Calculated properties

Within PET-OMat-S (machine-learned potential), Hf2Mn3Fe (P63/mmc) is found to have an elastic stiffness constant C$_{44}$ of 61.97 GPa, a Poisson's ratio ν$_{H}$ in the Hill approximation of 0.348, an isotropic aggregate V$_{P}$ of 4.488 km s⁻¹, a polycrystalline transverse sound velocity of 2.168 km s⁻¹ and a Θ$_{D}$ (elastic) of 302.1 K. the mercury zinc telluride HgZn$_{2}$Te$_{3}$ (I$\bar{4}$m2, no. 119) was studied in Stillinger-Weber (force field), where its elastic stiffness constant C$_{44}$ equals 19.49 GPa, its Poisson's ratio ν$_{H}$ in the Hill approximation equals 0.337, its isotropic aggregate V$_{P}$ equals 3.308 km s⁻¹, its polycrystalline transverse sound velocity equals 1.640 km s⁻¹ and its Θ$_{D}$ (elastic) equals 176.3 K. Hf5Zn3 (P4/mmm) was studied in MACE-MPA-0 (machine-learned potential), where its elastic stiffness constant C$_{44}$ equals 88.99 GPa, its Poisson's ratio ν$_{H}$ in the Hill approximation equals 0.327, its isotropic aggregate V$_{P}$ equals 3.824 km s⁻¹, its polycrystalline transverse sound velocity equals 1.939 km s⁻¹ and its Θ$_{D}$ (elastic) equals 241.2 K. CoAg$_{3}$Al$_{3}$ intermetallic (R3m, no. 160) was studied in MACE-MPA-0 (machine-learned potential), where its elastic stiffness constant C$_{44}$ equals 27.75 GPa, its Poisson's ratio ν$_{H}$ in the Hill approximation equals 0.357, its isotropic aggregate V$_{P}$ equals 4.386 km s⁻¹, its polycrystalline transverse sound velocity equals 2.071 km s⁻¹ and its Θ$_{D}$ (elastic) equals 276.2 K. Within PET-MAD-S 1.6 (machine-learned potential), Zr4ZnSb (P4/mcc) is found to have an elastic stiffness constant C$_{44}$ of 69.28 GPa, a Poisson's ratio ν$_{H}$ in the Hill approximation of 0.284, an isotropic aggregate V$_{P}$ of 4.834 km s⁻¹, a polycrystalline transverse sound velocity of 2.657 km s⁻¹ and a Θ$_{D}$ (elastic) of 316.7 K. Within MACE-MPA-0 (machine-learned potential), V$_{8}$Ni intermetallic (I4/mmm, no. 139) is found to have an elastic stiffness constant C$_{44}$ of 42.92 GPa, a Poisson's ratio ν$_{H}$ in the Hill approximation of 0.382, an isotropic aggregate V$_{P}$ of 6.276 km s⁻¹, a polycrystalline transverse sound velocity of 2.743 km s⁻¹ and a Θ$_{D}$ (elastic) of 391.4 K. the rubidium nickel chloride Rb$_{2}$NiCl$_{5}$ (I4mm, no. 107) was studied in GGA-PBEsol, where its elastic stiffness constant C$_{44}$ equals 8.43 GPa, its maximum zone-centre vibrational frequency of the computational cell equals 363.3 1/cm, its maximum site-projected spin moment equals 0.645 μ_B, its Poisson's ratio ν$_{H}$ in the Hill approximation equals 0.290, its isotropic aggregate V$_{P}$ equals 2.788 km s⁻¹ and its polycrystalline transverse sound velocity equals 1.515 km s⁻¹. NbMo$_{2}$ intermetallic (P$\bar{3}$m1, no. 164) was studied in PET-MAD-S 1.6 (machine-learned potential), where its elastic stiffness constant C$_{44}$ equals 83.06 GPa, its Poisson's ratio ν$_{H}$ in the Hill approximation equals 0.301, its isotropic aggregate V$_{P}$ equals 5.116 km s⁻¹, its polycrystalline transverse sound velocity equals 2.728 km s⁻¹ and its Θ$_{D}$ (elastic) equals 357.0 K. Mg5PdCu4 (P4/mmm) was studied in PET-OMat-S (machine-learned potential), where its elastic stiffness constant C$_{44}$ equals 57.35 GPa, its Poisson's ratio ν$_{H}$ in the Hill approximation equals 0.302, its isotropic aggregate V$_{P}$ equals 4.735 km s⁻¹, its polycrystalline transverse sound velocity equals 2.521 km s⁻¹ and its Θ$_{D}$ (elastic) equals 335.1 K. the sodium yttrium chloride Na$_{3}$YCl$_{6}$ (R$\bar{3}$, no. 148) was studied in PET-MAD-S 1.6+D3(BJ) (machine-learned potential), where its elastic stiffness constant C$_{44}$ equals 14.00 GPa, its Poisson's ratio ν$_{H}$ in the Hill approximation equals 0.319, its isotropic aggregate V$_{P}$ equals 3.910 km s⁻¹, its polycrystalline transverse sound velocity equals 2.015 km s⁻¹ and its Θ$_{D}$ (elastic) equals 227.3 K. Within MACE-MPA-0 (machine-learned potential), Sc$_{4}$SiPS$_{2}$ (I$\bar{4}$m2, no. 119) is found to have an elastic stiffness constant C$_{44}$ of 45.07 GPa, a Poisson's ratio ν$_{H}$ in the Hill approximation of 0.210, an isotropic aggregate V$_{P}$ of 7.123 km s⁻¹, a polycrystalline transverse sound velocity of 4.315 km s⁻¹ and a Θ$_{D}$ (elastic) of 535.8 K. Within MACE-MPA-0 (machine-learned potential), PdPb$_{2}$ intermetallic (I4/mcm, no. 140) is found to have an elastic stiffness constant C$_{44}$ of 15.28 GPa, a Poisson's ratio ν$_{H}$ in the Hill approximation of 0.367, an isotropic aggregate V$_{P}$ of 2.681 km s⁻¹, a polycrystalline transverse sound velocity of 1.228 km s⁻¹ and a Θ$_{D}$ (elastic) of 142.3 K. When it is measured, the Debye temperature is 152 K (calorimetric, low-temperature specific heat).